| crystal | symmetry | system | theory | remark | volume per atom [Å³ per atom] | observed |
|---|---|---|---|---|---|---|
| cubic Li-In compound Li₃In | Fm-3m, No. 225 | - | r²SCAN+D3(BJ) | - | 18 | - |
| Ca6CoNiTi2O12 | R32 | - | rigid-ion Morse (force field) | - | 12 | - |
| hexagonal Cs₂Cd₂Cl₃Br₃ | P-6m2, No. 187 | under biaxial strain of +1% in the (10-10) plane | DFT-PBE | - | 36 | - |
| monoclinic indium gallium aluminum nitride In₂GaAlN₄ | Pm, No. 6 | uniaxial [010] strain of +2% | PET-OMat-S (machine-learned potential) | - | 14 | - |
| tetragonal ferrous chloride (FeCl₂) | P4₂/mnm, No. 136 | under biaxial strain of -1.6% in the (001) plane | PET-OMat-S (machine-learned potential) | not the ground state | 21 | unstrained FeCl2 (R-3m): volume = 21.91 Å³/atom (diffraction) |
| monoclinic WO3 | P21/c | - | PET-OMat-S (machine-learned potential) | doubtful | 14 | volume = 13.22 Å³/atom (diffraction) |
| orthorhombic strontium zirconium titanium oxide Sr₂ZrTiO₆ | Pmm2, No. 25 | - | DFT-PBEsol | - | 13 | - |
| rock salt scandium nitride | - | - | SCAN | - | 11 | volume = 10.94 Å³/atom (diffraction) |